DFT results

Q: What does GGA-PBEsol give for CdS$_2$Zn (#160) (remark: without LO-TO splitting)?
A: The highest-frequency Γ mode without LO–TO splitting is 326 1/cm.

Q: What does GGA-PBEsol give for rock-salt SSr (#225)?
A: The average volume per atom is 26.6 Å^3/atom.
As measured, SSr (Fm-3m) has a volume of 27.26 Å³/atom (diffraction).

Task: estimate the HSE06+D3(BJ) result for CaGaGeH (#156).
Answer: computed bandgap 0.79 eV

Task: estimate the GGA-PBEsol result for L10 PtZn.
Answer: ρ$_{0λ}$ within the basal plane 12.84 10⁻¹⁶ Ω m² and out-of-plane (c-axis) ρλ product 7.874 10⁻¹⁶ Ω m²

Q: What does PET-OMat-S (machine-learned potential) give for CNbTa (#156) (1/1 superlattice)?
A: The elastic-constant Debye temperature T$_D$ is 412.4 K.

Task: estimate the PET-OMAD-S (machine-learned potential) result for O$_8$Pb$_3$Sn (#71).
Answer: average volume per atom 13.7 Å^3/atom

Q: What does r²SCAN give for AsCHfTi (#156)?
A: The average volume per atom is 14.7 Å^3/atom.

Task: estimate the GGA-PBE result for sphalerite SeZn.
Answer: average volume per atom 23.8 Å^3/atom
In experiments on SeZn (F-43m), the volume is 22.76 Å³/atom (diffraction).

Task: estimate the GGA-PBEsol result for zinc-blende SZn (#216).
Answer: average volume per atom 19.3 Å^3/atom
In the lab, SZn (F-43m) shows a volume of 19.84 Å³/atom (diffraction).

Q: What does PET-OMAD-S (machine-learned potential) give for AgSr$_3$ (#221) (remark: doubtful: the cell and its end members may not have kept one structure)?
A: The mixing energy relative to Sr and Ag in the Fm-3m structure is 69.07 meV atom⁻¹.

Task: estimate the GGA-PBE result for CPZr$_2$ (#164).
Answer: computed bandgap 0.00 eV

Q: What does PBE0@PBE give for β-CN$_2$Sr?
A: The computed bandgap is 5.11 eV.